Q: What does HSE06@PBE give for the (101̄0) surface plane of aluminum gallium nitride (Al₅GaN₆) [P31m] (9.4 Å thick film)?
A: The theoretical band gap is 4.11 eV.

Q: What does DFT (PBEsol) give for a neutral nitrogen vacancy (VN) (site 1 of 2) in beta-germanium(IV) nitride (28-atom cell, N-rich growth conditions) (remark: doubtful)?
A: The formation energy E_f is 2.97 eV.

Task: estimate the DFT-LDA result for CaPbMg4S6O24 [P-3].
Answer: theoretical band gap 4.84 eV

Q: What does PET-OMAD-S+D3(BJ) (machine-learned potential) give for Cd₃ZnTe₃Se [Amm2]?
A: The mean atomic volume is 29.9 Å³/atom.

Q: What does DFT (PBEsol) give for lanthanum scandium titanium oxide (La₂ScTiO₆) [I4/m] (remark: doubtful)?
A: The formation enthalpy is -3.42 eV per atom.

Task: estimate the DFT-LDA result for W₃MoS₆Se₂ [Cm].
Answer: harmonic mean of the directional hole effective masses 0.705 m0

Q: What does optB88-vdW give for sulfur-site arsenic (AsS) (site 2 of 3) in Sn₂S₃Te [P3m1] (1 of 12 replaced)?
A: The ΔE_sub is 1.28 eV.

Task: estimate the WC result for α-quartz silicon dioxide.
Answer: formation enthalpy -2.73 eV per atom
In experiments on it, the formation enthalpy is -910.9 kJ/mol, or -3.147 eV/atom (low quartz (α-quartz), 298 K).

Q: What does DFT (PBEsol) give for a neutral tin-on-silicon antisite (SnSi) in SnSiO₄ [Cmmm] (biaxially strained by +0.8% in the (001) plane (tetragonal {001}), cell of 24 atoms, relative to the elemental phases)?
A: The formation energy E_f is 3.24 eV.

Task: estimate the DFT (PBE) result for the (010) surface plane of yttrium scandium nitride (YScN₂) [C2/m] (8.3 Å thick film).
Answer: theoretical lowest direct band-gap energy E_dir 0.300 eV

Task: estimate the DFT (PBE) result for a (001)-oriented iron monoboride surface [Cmcm] (7.4 Å thick film).
Answer: average DOS within approximately ±0.2 eV of the Fermi level 0.787 states/eV per atom, electron spin polarization in an energy window around EF -60.81 % and largest local magnetic moment (spin contribution) 1.678 μB

Q: What does rev-vdW-DF2 give for Cd substituting for In in InLiO [P4/mmm] (under -1.5% of biaxial strain in the (001) plane (on the ordered crystal's own axes), 1 in 8)?
A: The average DOS within approximately ±0.4 eV of the Fermi level is 0.202 states/eV per atom.

Task: estimate the DFT-LDA result for a sheet of GeBiSbSe₄ [R3m] (1 layer thick) (remark: doubtful).
Answer: IP 5.83 eV

Q: What does PET-OMat-S (machine-learned potential) give for copper silver aluminum sulfide (CuAgAl₂S₄) [I4̄]?
A: The formation enthalpy is -0.78 eV per atom.

Q: What does MACE-MPA-0+D3(BJ) (machine-learned potential) give for hexagonal gallium(III) phosphide?
A: The mean atomic volume is 20.3 Å³/atom.
In the lab, GaP (F-43m) shows a volume of 20.24 Å³/atom (diffraction).

Task: estimate the r2SCAN+rVV10 result for Ta2NbC3 [C2/m].
Answer: average DOS within approximately ±0.4 eV of the Fermi level 0.302 states/eV per atom

Q: What does DFT (PBE) give for GeSiCSn [R3m]?
A: The unit-cell edge length a is 3.768 Å, the cell length c is 18.55 Å, the ρ is 5.056 g/cm3, the average nearest-neighbor distance is 2.110 Å and the minimum atomic pair distance r_min is 1.897 Å.

Task: estimate the DFT (PBE) result for germanium [I4/mmm].
Answer: theoretical band gap 0.00 eV

Task: estimate the HSE06@PBE result for InAl2PAs2 [Imm2].
Answer: theoretical lowest direct band-gap energy E_dir 1.829 eV

Task: estimate the DFT (r2SCAN) result for a (001)-oriented MoSi2-type Hf₂Cu surface [I4/mmm] (5.6 Å thick film).
Answer: average DOS within approximately ±0.2 eV of the Fermi level 2.129 states/eV per atom

Task: estimate the PBE+U result for chromium-site cobalt (CoCr) in spinel cadmium thiochromite [Fd3̄m] (12.5% Co substitution).
Answer: net spin magnetization integrated over the cell 23 μB and largest local magnetic moment (spin contribution) 3.165 μB

Q: What does PBE+D3(BJ) give for PtPdTe₂Se₂ [Pm]?
A: The formation enthalpy is -0.36 eV per atom.

Task: estimate the DFT (r2SCAN) result for a neutral molybdenum vacancy (VMo) (site 1 of 2) in delta3-molybdenum mononitride (32-atom cell, N-rich growth conditions) (remark: doubtful: it includes the strain energy of another functional's geometry).
Answer: formation energy E_f 0.15 eV

Q: What does DFT (PBEsol) give for neutral oxygen at an interstitial site (Oᵢ) in Al₂B₄PN₅ [C222] (24-atom simulation cell)?
A: The theoretical maximum gap around the Fermi energy is 2.065 eV and the theoretical highest occupied to lowest unoccupied eigenvalue gap is 2.065 eV.